Calculated properties

Cs2MnSe2 [Ibam, No. 72]; PBE; calculated smallest valence-to-conduction band separation at the same k-point: 1.98 eV
Hf4Ir3 [I-43d]; PBE; density ρ: 15.80 g/cm3; E_compound − E_competing phases: 216 meV/atom; cohesive energy per atom: 7.44 eV per atom; total DOS at the Fermi energy: 1.17 per eV per atom
PbMnSi2O6 [C2]; r2SCAN+U; magnetic moment per atom: 0.00 μB per atom
PbPd2Sn3 [R3m, No. 160]; r2SCAN; density ρ: 9.15 g/cm3; E_compound − E_competing phases: 40 meV/atom; cohesive energy per atom: 3.76 eV per atom; total DOS at the Fermi energy: 0.38 per eV per atom
Na2LaYS4 [R-3m]; r2SCAN+rVV10; density ρ: 3.52 g/cm3; E_compound − E_competing phases: 16 meV/atom; cohesive energy per atom: 5.02 eV per atom
AuBiLiNa [Amm2, No. 38]; PBE; magnetic moment per atom: 0.00 μB per atom
spinel Ni3O4; r2SCAN+U; magnetic moment per atom: 0.00 μB per atom
ScRh3C [Pm-3m]; r2SCAN; ΔH_f: -0.55 eV per atom
O12Tl6U [R-3, No. 148]; PBEsol; magnetic moment per atom: 0.00 μB per atom
Ba3Br4Pd [I4/mcm, No. 140]; r2SCAN+rVV10; magnetic moment per atom: 0.00 μB per atom
indium monoantimonide (InSb) [P4/mmm, No. 123]; r2SCAN; V/N: 29.1 Å^3/atom [observed: InSb (F-43m): volume 33.98 Å³/atom (diffraction)]
F6MgPb [R-3, No. 148]; HSE06; calculated smallest valence-to-conduction band separation at the same k-point: 5.59 eV; density ρ: 4.77 g/cm3; E_compound − E_competing phases: -54 meV/atom
Ac2ThO4I2 [I4/mmm]; r2SCAN+rVV10; magnetic moment per atom: 0.00 μB per atom
AgScTi2Te6 [P-31m]; PBEsol, fully quasi-harmonic; fully quasi-harmonic average linear thermal expansivity at 300 K using the PBEsol functional: 18.8 ppm/°C
NaMnSi2O6 [C2/c]; r2SCAN+rVV10; V/N: 10.5 Å^3/atom [observed: volume 10.60 Å³/atom (diffraction)]
Ca3O6Rh [P21/c, No. 14]; r2SCAN; density ρ: 4.18 g/cm3; cohesive energy per atom: 5.11 eV per atom